Calculated properties

MVS predicts that Cu2ZnBr2I2 in P1, triclinic has a calculated E_g of 2.50 eV.
PBEsol gives K5AgO2Te in P4/mmm, tetragonal (remark: without LO-TO splitting) a highest Γ-point phonon frequency of 535 cm⁻¹.
PBEsol gives In5AlAs4Sb2 in P3m1, trigonal a lowest optical phonon frequency at Γ (imaginary shown as negative) of 24.71 cm⁻¹.
OFR2 gives Pb2CuWO6 in C2/m, monoclinic a maximum local spin moment of 0.633 μB.
SevenNet-0 (machine-learned potential) gives TmMn2Ge2 in I4/mmm (+3% biaxial strain in the (110) plane) a mean atomic volume of 17.2 Å3/atom.
PBEsol gives Zn2SiSe4 in Fd-3m a longitudinal acoustic velocity (polycrystalline average) of 4.409 km s⁻¹, a polycrystalline shear wave velocity of 2.055 km s⁻¹ and a Debye temperature (elastic) of 250.6 K.
PET-MAD-S 1.6 (machine-learned potential) gives indium(III) antimonide (InSb) in Pmna, orthorhombic a mean atomic volume of 27.9 Å3/atom. Measurements on InSb (F-43m) find a volume of 33.85 Å³/atom (diffraction).
rev-vdW-DF2 predicts that Sr2BiI in R-3m, rhombohedral has a CBM effective mass of 0.16 mₑ.
PET-OMat-S (machine-learned potential) gives Fe10MnCo in P-1, triclinic a Voigt–Reuss–Hill shear modulus of 83.17 GPa, a VRH Young's modulus of 211.4 GPa, a VRH Poisson's ratio of 0.271, a longitudinal acoustic velocity (polycrystalline average) of 5.683 km s⁻¹, a polycrystalline shear wave velocity of 3.186 km s⁻¹ and a Debye temperature (elastic) of 469.7 K.
r2SCAN+rVV10 predicts that rhodium dinitride (RhN2) in Pnnm, orthorhombic (+1.6% uniaxial strain along [010]) has a calculated E_g of 0.00 eV.
LDA+U gives half-Heusler NdNiBi a mean atomic volume of 23.4 Å3/atom.
PBEsol predicts that HfTa3Mo4 in P4/mmm, tetragonal has a mean atomic volume of 16.6 Å3/atom.
rev-vdW-DF2 predicts that Ag2TeCl6 in R3, rhombohedral (R3 order with 33% unlike pairs) (remark: doubtful: a label or description may not fit the structure that was computed) has a mean atomic volume of 26.3 Å3/atom.
r2SCAN0 gives AgInSe2 in Fdd2 a calculated E_g of 1.76 eV. Experiment gives AgInSe2 (chalcopyrite, I-42d) a band gap of 1.2 eV (298 K).
PBEsol predicts that Cs4Hg4Tl4BiSb3 in R3m, rhombohedral (on the lattice of Cs4Na4Tl4BiSb3) has a DOS within ~0.4 eV of E_F of 0.442 states/eV per atom.
rVV10 gives C22H10Cl4N2 in P-1, triclinic (at 6 GPa) a CBM effective mass of 1.03 mₑ.
r2SCAN+rVV10 predicts that CoGeO2 in Cm, monoclinic (remark: not the ground state) has an average distance from the Co site to its 4 nearest neighbors of 1.978 Å.
BEEF-vdW gives MnFe9CoPt in I4/mmm, tetragonal (I4/mmm order with 100% unlike pairs) a net magnetic moment μ of 2.33 μ_B/atom.
PBEsol predicts that Ru2PdNi3GeSi2 in Ama2, orthorhombic (at 3 GPa) has a DOS within ~0.4 eV of E_F of 0.597 states/eV per atom.
HSE06 gives Na2MgHgF6 in R3 (R3 order with 46% unlike pairs) a formation energy per atom of -2.68 eV/atom.
PBE predicts that Rb5FeP2 in P63/mmc, hexagonal has a mean atomic volume of 37.6 Å3/atom.
HSE06 gives Ba2CaTaSe6 in C2/m a DOS within ~0.2 eV of E_F of 0.239 states/eV per atom.
LDA predicts that Ag4Ir5 in I4/mmm, tetragonal (on the lattice of Ag4Cu5) has a DOS within ~0.2 eV of E_F of 0.785 states/eV per atom.
PET-OMAD-S (machine-learned potential) gives gamma-trisilicon tetranitride (-0.8% uniaxial strain along [110]) a mean atomic volume of 8.3 Å3/atom. Experiment gives unstrained Si3N4 (P63/m) a volume of 10.39 Å³/atom (200 K, diffraction).
evGW0@r2SCAN gives BaK2GeSSe3 in P1 a calculated E_g^dir of 4.003 eV.
PBEsol gives RhSbS in Pmn21, orthorhombic (+1.5% uniaxial strain along [100]) a DOS within ~0.2 eV of E_F of 0.040 states/eV per atom, a total energy per atom referenced to zero strain of 1.681 meV per atom and an applied uniaxial stress (σ > 0 for tension) of 2.026 GPa.
LDA gives K2TaCl6 in Fm-3m (+1% biaxial strain in the (110) plane, other dimensions held) a calculated E_g of 0.00 eV.
r2SCAN gives Pd2Pb in P63/mmc, hexagonal (+2% biaxial strain in the (0001) plane) a total energy per atom referenced to zero strain of 10.81 meV per atom and an average in-plane stress (tensile positive) of 4.536 GPa.
HSE06 predicts that LuNiGa5 in P4/mmm, tetragonal has a mean atomic volume of 16.9 Å3/atom.
r2SCAN+D3(BJ) gives In3Ga5Se5S3 in P3m1, trigonal (at 2 GPa) a calculated E_g of 1.24 eV.
GLLB-SC gives Pb5S2Se2Te in C2/m, monoclinic (-2.25% uniaxial strain along [010]) a calculated E_g^dir of 0.788 eV.
rVV10 gives C5H5N3Te in P-1, triclinic (remark: without LO-TO splitting) a highest Γ-point phonon frequency of 3336 cm⁻¹.